With HSE, we obtain for Ag2Ba3S4 (space group C2/m) a calculated band gap of 2.69 eV.
Calculations on SrCuSF (space group P4/nmm) with DD-r2SCANH with spin-orbit coupling yield a calculated band gap of 3.57 eV. As measured, SrCuSF (P4/nmm) has a band gap of 3.1 eV.
Calculations on AgCu4Dy (space group F-43m) with r²SCAN (remark: 4f levels left out) yield a calculated band gap of 0.00 eV.
Calculations on ordered Hg0.5Zn0.5Se (space group P-4m2) with r2SCAN+rVV10 yield a calculated band gap of 0.36 eV.
With HSE, we obtain for Mg2HgS3 (space group Fdd2) a calculated band gap of 2.78 eV.
With r²SCAN, we obtain for Al35PtN36 (space group P3m1) a calculated band gap of 1.01 eV.
Calculations on Mn6NdGe6 (space group Amm2) with r²SCAN (remark: 4f levels left out) yield a calculated band gap of 0.00 eV.
With r²SCAN, we obtain for Au2La (space group P6/mmm) a calculated band gap of 0.00 eV.
Calculations on RuInO4 (space group I4_1md) with HSE yield a calculated band gap of 1.83 eV.
With HSE, we obtain for Bi2Pb3Te2Se4 (space group R-3m) (remark: without spin-orbit coupling) a calculated band gap of 0.74 eV.
With r2SCANh, we obtain for CoCu2B2O6 (space group P2_1/c) a calculated band gap of 2.14 eV.
With r2SCANh, we obtain for Nb8TiY7O32 (space group C2) a calculated band gap of 2.20 eV.
Calculations on SnCdSbP (space group Cc) with HSE yield a calculated band gap of 0.59 eV.
Calculations on LiSn3Se4 (space group I4/mmm) with r2SCAN+rVV10 yield a calculated band gap of 0.00 eV.
With HSE, we obtain for Mn3WO6 (space group R-3) a calculated band gap of 2.75 eV.
With r²SCAN, we obtain for ScTi2PN (space group Cmcm) a calculated band gap of 0.00 eV.